Within r²SCAN, Pd as a dilute alloying solute in PdAg24Sn7 (Imm2) (remark: with the Pd on Ag) is found to have a heat of solution of the dopant of -0.71 eV, a heat of solution of the dopant at saturation of 0.30 eV, a change of volume by one atom of the dopant of -4.4 Å³ and a binding energy of the dopant with a vacancy of 0.03 eV.
FeAlGe (I4mm) was studied in r²SCAN, where its density equals 6.58 g/cm³, its energy above competing phases equals 121 meV/atom, its cohesive energy equals 4.09 eV/atom and its states at Fermi level equals 0.23 per eV per atom.
Within r²SCAN, the (10-12) surface of Hf4C3As (P63/mmc) is found to have a surface energy of 2.31 J/m2.
Within r²SCAN, CaAu2Sn3 (C2/m) is found to have a net moment of 0.00 μB/atom.
a Ru2BeSi(110) slab (Fm-3m) was studied in the study of adsorption in the RPA (on RPBE's orbitals and structures), where its energy of CO on one atom less that at its best other site, in the RPA equals -0.14 eV.
Sc3Se2S (Immm) was studied in r2SCAN+rVV10, where its volume equals 19.3 Å³/atom.
Within HSE06, Y4In2O (I4/mmm) is found to have a calculated band gap of 0.00 eV.
SnSb2Te4 (R3m) was studied in r2SCAN+rVV10, where its density equals 6.34 g/cm³, its energy above competing phases equals 8 meV/atom, its cohesive energy equals 2.89 eV/atom and its states at Fermi level equals 0.02 per eV per atom. Experimentally, SnSb2Te4 (trigonal, R-3m) has a density of 6.493 g/cm³ (calculated from lattice parameters).
SrPbO2 (Pmmn) was studied in HSE06, where its calculated band gap equals 2.05 eV.
Within r²SCAN, Ta4MoC4 (P3m1) is found to have a net moment of 0.00 μB/atom.
Within r²SCAN, the (201) surface of V6GaSn (Pm-3) is found to have a work function of 4.02 eV.
Within r²SCAN, MnFe4SiB2 (C2/m) is found to have a largest atomic moment of 2.57 μB, a magnetisation of 1.69 T, a size of the spin polarisation at Fermi level of 18 % and a lead of parallel spins over the best other order of 49 meV per magnetic atom. In experiments on MnFe4SiB2 (alloy, tetragonal Cr5B3 type, I4/mcm), the saturation moment per atom is 1.065 μB (5 K, SQUID magnetometry).
Co3O2(BO3) (Pbam) was studied in r2SCAN+U, where its density equals 5.36 g/cm³ and its energy above competing phases equals 27 meV/atom.
Within r²SCAN, a Mo2Ni6P3(101) slab (Pmmn) (no spin) is found to have a surface energy of 1.94 J/m2.
Within the study of doping limits (r2SCAN+rVV10, against HSE06's band edges), Ge2Sb2Se5 (P-3m1) is found to have a n-type doping limit below the conduction-band bottom of 0.53 eV and a p-type doping limit above the valence-band top of 0.04 eV.
Within r²SCAN, Li2CuGa3 (P3m1) is found to have a net moment of 0.00 μB/atom.